Task: estimate the PBEsol result for Se₄SnV (P3̄m1, no. 164).
Answer: total magnetic moment per atom 0.2 Bohr magnetons per atom

Q: What does PBE give for Al₂CrMn (Fm3̄m, no. 225) (on the lattice of MnCrGa2)?
A: The total magnetic moment per atom is 1.1 Bohr magnetons per atom.

Q: What does r2SCAN give for RuNbO4 (Cmmm)?
A: The total magnetic moment per atom is 0.2 Bohr magnetons per atom.

Q: What does r2SCAN give for CoO₇Ti₃ (R3̄, no. 148)?
A: The total magnetic moment per atom is 0.3 Bohr magnetons per atom.

Task: estimate the PBEsol result for InPrPt₄ (F4̄3m, no. 216) (+1% biaxial strain in the (001) plane).
Answer: total magnetic moment per atom 0.3 Bohr magnetons per atom

Task: estimate the r2SCAN result for MgCoMn3O8 (R-3m).
Answer: total magnetic moment per atom 0.9 Bohr magnetons per atom

Task: estimate the PBEsol result for fcc nickel.
Answer: total magnetic moment per atom 0.6 Bohr magnetons per atom
In the lab, it shows a saturation moment per atom of 0.6 μB (fcc).

Task: estimate the r2SCAN result for CsCl-type CoSi (Pm-3m) (+3.6% biaxial strain in the (111) plane).
Answer: total magnetic moment per atom 0.5 Bohr magnetons per atom

Q: What does LDA give for BiMnO₆Sr₂ (Fm3̄m, no. 225)?
A: The total magnetic moment per atom is 0.3 Bohr magnetons per atom.

Q: What does PBE give for Ba2SbVO6 (P4/mmm) (spins ferromagnetic)?
A: The total magnetic moment per atom is 0.1 Bohr magnetons per atom.

Q: What does PBEsol give for Fe₆ScSn₆ (P6/mmm, no. 191)?
A: The total magnetic moment per atom is 1.0 Bohr magnetons per atom.

Q: What does PBE+U give for monoclinic strontium cobalt tungstate?
A: The total magnetic moment per atom is 0.3 Bohr magnetons per atom.

Task: estimate the PBEsol result for FeCo3 (Cmmm) (+0.75% uniaxial strain along [001]).
Answer: total magnetic moment per atom 1.8 Bohr magnetons per atom

Q: What does r2SCAN give for CoNi₆Pd (R3̄m, no. 166) (at 20 GPa)?
A: The total magnetic moment per atom is 0.7 Bohr magnetons per atom.

Q: What does PBEsol give for CrF₃ (chromium(III) fluoride) (R3̄c, no. 167) (spins alternating (0001) planes)?
A: The total magnetic moment per atom is 0.0 Bohr magnetons per atom.

Q: What does PBE give for rock salt cobalt monohydride?
A: The total magnetic moment per atom is 0.6 Bohr magnetons per atom.

Task: estimate the vdW-DF-cx result for stannite Cu2MnSnS4 (I-42m).
Answer: total magnetic moment per atom 0.6 Bohr magnetons per atom
Experimentally, Cu2MnSnS4 (I-42m) has a saturation moment per atom of 0.5875 μB (in a saturating field, 1.4 K, vibrating-sample magnetometry).

Task: estimate the PBEsol result for BiFeTe₂Zr₂ (P4̄m2, no. 115).
Answer: total magnetic moment per atom 0.3 Bohr magnetons per atom

Q: What does PBE+D3(BJ) give for ReSe₃TaTe (P3m1, no. 156)?
A: The total magnetic moment per atom is 0.0 Bohr magnetons per atom.

Task: estimate the PBE result for Fe3Ni2 (P4/mmm).
Answer: total magnetic moment per atom 1.8 Bohr magnetons per atom
In the lab, Fe0.6Ni0.4 (alloy, Fm-3m) shows a saturation moment per atom of 1.82 μB.

Task: estimate the r2SCAN result for FeNaO₆Y₂ (R3̄, no. 148) (-1.5% uniaxial strain along [0001]).
Answer: total magnetic moment per atom 0.3 Bohr magnetons per atom

Task: estimate the LDA result for CoPd₃ (P4/mmm, no. 123) (at 8 GPa).
Answer: total magnetic moment per atom 0.7 Bohr magnetons per atom
In experiments on CoPd3 (alloy, Fm-3m) at ambient pressure, the saturation moment per atom is 0.85 μB (magnetic induction).

Q: What does PBE give for Fe₃Ni₅Zn₂ (P4/mmm, no. 123) (-1.5% biaxial strain in the (001) plane)?
A: The total magnetic moment per atom is 1.0 Bohr magnetons per atom.

Task: estimate the LDA result for FeMnNiPt (Pmmm, no. 47).
Answer: total magnetic moment per atom 0.0 Bohr magnetons per atom

Task: estimate the r2SCAN result for AlCoIrNi (F4̄3m, no. 216).
Answer: total magnetic moment per atom 0.7 Bohr magnetons per atom

Task: estimate the PBE result for NbMoO4 (Cmmm) (on the lattice of NbTiO4).
Answer: total magnetic moment per atom 0.3 Bohr magnetons per atom

Task: estimate the PBEsol result for FeMn (Pm3̄m, no. 221).
Answer: total magnetic moment per atom 1.5 Bohr magnetons per atom

Q: What does r2SCAN give for Nd2NiO4 (Fmmm) (at 5 GPa)?
A: The total magnetic moment per atom is 0.0 Bohr magnetons per atom.

Task: estimate the LDA result for Ag₂CoSn (Fm3̄m, no. 225).
Answer: total magnetic moment per atom 0.2 Bohr magnetons per atom

Q: What does PBE+U give for Ca₃Cr₂O₆ (I4/mmm, no. 139)?
A: The total magnetic moment per atom is 0.0 Bohr magnetons per atom.

Task: estimate the PBEsol result for a two-dimensional (2D) nanosheet of Mn₂PSbSe₆ (remark: not the ground state).
Answer: total magnetic moment per atom 0.8 Bohr magnetons per atom

Q: What does PBEsol give for Mn₂SnV (Ama2, no. 40) (remark: doubtful)?
A: The total magnetic moment per atom is 0.7 Bohr magnetons per atom.